Calculated properties

In the lab, Si0.5Ge0.5 (diamond-type random alloy, Fd-3m) shows a highest zone-centre phonon of 490 cm⁻¹ (film, 300 K, Raman scattering). orthorhombic GeSi [#51] (+1% biaxial strain parallel to (001)) was studied in PET-OMat-S (machine-learned potential) (remark: without LO-TO splitting), where its highest zone-center phonon equals 463 cm-1.
Within PBEsol+D3, defect chalcopyrite cadmium gallium selenide is found to have a hole mass (harmonic mean over directions) of 0.296 m_e.
Within PBEsol, rhombohedral HgSSeZn [#160] (uniaxially strained by +1% along [11-20]) is found to have an energy relative to the unstrained cell of 0.395 meV/atom and a uniaxial stress, positive in tension of 0.570 GPa.
tetragonal AgBr2F2Sb [#99] (+1% biaxial strain parallel to (001)) was studied in PBE+D3(BJ), where its strain normal to the (001) plane equals -1.686 %.
Within r2SCAN+D3(BJ), InGa3S4 [P3m1] (remark: without LO-TO splitting) is found to have a highest zone-center phonon of 354 cm-1.
As measured, unstrained MgWO4 (P2/c) has a volume of 11.00 Å³/atom (diffraction). wolframite-type MgWO4 [P2/c] (-1% biaxial strain in the (010) plane) was studied in r²SCAN, where its volume equals 10.8 Å³/atom.
rhombohedral Mg6O7Zn [#166] was studied in WC (remark: doubtful: it includes the strain energy of another functional's geometry), where its formation energy equals -2.77 eV/atom.
Within WC, trigonal As3Ga5InP3 [#156] is found to have a volume of 22.6 Å³/atom.
tetragonal Lu2Pd2Sn [#127] was studied in r2SCAN+rVV10, where its density of states within about 0.2 eV of the Fermi level equals 0.461 states/eV per atom.
Within r2SCAN+rVV10, rhombohedral C7GeSi6 [#160] (remark: doubtful: it includes the strain energy of another functional's geometry) is found to have a formation energy of 0.69 eV/atom.
Within PBE, rhombohedral Co3Li2NiO8 [#160] (at 4.5 GPa) is found to have a density of states within about 0.4 eV of the Fermi level of 0.564 states/eV per atom, a spin polarisation near the Fermi level of 19.16 % and a largest spin moment on one atom of 1.504 μB.
monoclinic Ba2Se3Sn2Te3 [#8] was studied in LDA, where its volume equals 32.8 Å³/atom.
BAl2NP2 [P3m1] was studied in PET-MAD-S 1.6+D3(BJ) (machine-learned potential) (remark: without LO-TO splitting), where its highest zone-center phonon equals 853 cm-1.
Within PBE+D3(BJ), orthorhombic MoS4Se4W3 [#25] (-1% biaxial strain parallel to (010)) is found to have a lattice constant a of 3.181 Å, a lattice constant b of 12.50 Å, a lattice constant c of 5.510 Å, a density of 8.273 g/cm³, a mean distance to the nearest neighbour of 2.463 Å and a shortest distance from W to its first shell of neighbours of 2.413 Å.
Within MACE-MPA-0 (machine-learned potential), monoclinic LiMn2NaO4 [#10] is found to have a shear modulus (Hill average) of 59.54 GPa, a Young's modulus (Hill average) of 150.0 GPa, a Poisson's ratio (Hill average) of 0.260, a longitudinal speed of sound in a polycrystal of 6.812 km/s, a transverse speed of sound in a polycrystal of 3.880 km/s and an elastic Debye temperature of 582.7 K.
orthorhombic Al2FeLa3O9 [#65] (+1.5% biaxial strain parallel to (001)) was studied in PBEsol, where its lattice constant a equals 5.441 Å, its lattice constant b equals 16.33 Å, its lattice constant c equals 3.764 Å, its density equals 6.658 g/cm³, its mean distance to the nearest neighbour equals 2.043 Å and its shortest distance from Fe to its first shell of neighbours equals 1.882 Å.